DFT results

SevenNet-0 (machine-learned potential) predicts that Co3PtN [Pm-3m] (+1% biaxial strain in the (001) plane) has a volume of 10.6 Å³ per atom.
In experiments on unstrained YSi2 (P6/mmm), the volume is 17.53 Å³/atom (diffraction). DFT-r2SCAN predicts that tetragonal yttrium disilicide (+1.5% equibiaxial strain in (001)) has a volume of 19.3 Å³ per atom.
DFT-HSE06 predicts that Li5CdCu4 [Cmmm] has a volume of 14.8 Å³ per atom.
SG4 predicts that hexagonal Ag1 Ba1 Mg1 [P-6m2] has a volume of 31.5 Å³ per atom.
DFT-PBEsol predicts that hexagonal S1 Sc2 [P63/mmc] has a volume of 20.1 Å³ per atom.
DFT-HSE06 predicts that orthorhombic O3 V1 Zn1 [Cmcm] has a volume of 13.9 Å³ per atom.
PET-OMAD-S (machine-learned potential) gives orthorhombic Au2 Cu1 Hf3 In3 Pd3 [Imm2] a volume of 17.5 Å³ per atom.
SOGGA11 predicts that Ni2Pt [P-3m1] has a volume of 13.2 Å³ per atom.
DFT-PBEsol gives rhombohedral Ca2 Pd3 Si1 [R-3m] (+1% equibiaxial strain in (11-20)) a volume of 18.0 Å³ per atom.
WC predicts that trigonal Hg3 S4 Se2 Zn3 [P3m1] has a volume of 23.4 Å³ per atom.
DFT-r2SCAN gives tetragonal As1 Li1 O4 Zn1 [I-4] a volume of 12.8 Å³ per atom.
DFT-PBEsol gives triclinic Pt4 S4 Si3 Sn1 [P1] a volume of 16.8 Å³ per atom.
PET-OMat-S (machine-learned potential) gives tetragonal ordered AlP0.75As0.25 [P-4m2] (ε_[100] = +1.6%, uniaxial) a volume of 21.7 Å³ per atom.
Experiment gives unstrained SiS2 (I-42d) a volume of 21.34 Å³/atom (diffraction). BEEF-vdW gives CdI2-type SiS2 [P-3m1] (+0.5% uniaxial strain along [11-20]) a volume of 19.7 Å³ per atom.
DFT (LDA) gives orthorhombic In2 S2 Se1 [Imm2] a volume of 25.2 Å³ per atom.
DFT (LDA) predicts that tetragonal B4 In1 N5 [I-4m2] has a volume of 7.2 Å³ per atom.
DFT-HSE06 gives Nb4Ag3 [P6/mmm] a volume of 17.7 Å³ per atom.
vdW-DF-C09 gives tetragonal Ca1 Ir2 Nb1 Ti1 [I-4m2] a volume of 19.6 Å³ per atom.
DFT-HSE06 gives rhombohedral Cs3 P1 S3 [R3m] (ε_[1-100] = +0.75%, uniaxial) a volume of 35.6 Å³ per atom.
DFT-HSE06 predicts that orthorhombic Al2 Ta1 Ti1 [Cmmm] has a volume of 16.3 Å³ per atom.
DFT-PBEsol predicts that trigonal Cd3 S5 Te1 Zn3 [P3m1] has a volume of 23.2 Å³ per atom.
r2SCAN+D3(BJ) gives trigonal Hf1 S8 Ti2 Zr1 [P3m1] (ε_[11-20] = -1%, uniaxial) a volume of 20.7 Å³ per atom.
r2SCAN+rVV10 predicts that tetragonal Ni5 Sb1 Te2 [I4/mmm] (under 2 GPa) has a volume of 16.3 Å³ per atom.
DFT-r2SCAN predicts that FrRb2TaO4 [I-42m] (-2% biaxial strain in the (001) plane) has a volume of 23.8 Å³ per atom.
DFT-PBEsol gives cubic Ga1 Ir1 Sr1 Ti1 [F-43m] a volume of 17.6 Å³ per atom.
DFT-r2SCAN predicts that tetragonal Be1 Cl4 Li2 [I-42m] has a volume of 21.7 Å³ per atom.
DFT-r2SCAN gives BaCu2AsP [I4mm] a volume of 20.1 Å³ per atom.
In experiments on unstrained La4 O4 Se3 (Amm2), the volume is 21.02 Å³/atom (298 K, diffraction). DFT-PBEsol gives orthorhombic La4 O4 Se3 [Amm2] (-2.4% equibiaxial strain in (010)) a volume of 19.8 Å³ per atom.
DFT-r2SCAN predicts that Ti3B4 [Immm] has a volume of 9.7 Å³ per atom.
DFT-HSE06 gives monoclinic In1 Pd10 Zn1 [C2/m] a volume of 15.2 Å³ per atom.
DFT-r2SCAN gives monoclinic As1 Au1 O2 [P21/m] (+0.8% equibiaxial strain in (001)) a volume of 15.7 Å³ per atom.
vdW-DF2 predicts that orthorhombic Al2 Ga1 In1 N1 Sb3 [Amm2] has a volume of 30.8 Å³ per atom.